1. cobalt oxide (CoO) (Cmc21): r2SCAN largest single-site spin moment (m_max) 2.402 μ_B; vs observed: CoO (Fm-3m): ordered moment = 3.8 μB (for Co, bulk)
2. Pd (Fm-3m), at 1.5 GPa: GFN1-xTB (tight binding) atomic volume 15.7 Å3/atom; vs observed: Pd (Fm-3m) at ambient pressure: volume = 14.75 Å³/atom (diffraction)
3. cesium mercury oxide (Cs2HgO2) (I4/mmm), +1% (001) biaxial strain: PBE theoretical minimum direct band gap 2.127 eV
4. Pb2SnGeF8 (P4mm): rVV10 lowest ω_opt(Γ) (< 0 if imaginary) -150.2 cm⁻¹
5. Pb4SSe3 (Pmm2): rev-vdW-DF2 theoretical band-gap energy 0.34 eV
6. GeSi3O8 (C2): r2SCAN atomic volume 14.4 Å3/atom
7. barium titanium telluride (Ba2TiTe4) (I4/mmm): PET-OMAD-S (machine-learned potential) atomic volume 34.7 Å3/atom
8. Sr3AsCl3 (Pm-3m), on the lattice of Sr3PCl3: PBEsol theoretical band-gap energy 1.40 eV
9. InBNP (P-6m2), at 1 GPa: PBEsol+D3(BJ) theoretical minimum direct band gap 0.764 eV
10. WTiSiGe (Pmm2): PBEsol atomic volume 14.9 Å3/atom
11. Zr3Co3Ge2Si (P-6): revPBE D(EF) 0.681 states/eV per atom, spin polarisation of the electronic states near the Fermi level 5.80 %, largest single-site spin moment (m_max) 0.242 μ_B
12. Ge3N4 (I-43d): PBEsol lattice parameter a 6.813 angstrom, density 5.753 g/cc, average distance from each atom to its closest neighbor 1.849 angstrom, d_min(Ge–any atom) 1.849 angstrom; vs observed: Ge3N4 (rhombohedral, R-3): density = 5.25 g/cm³ (pycnometry)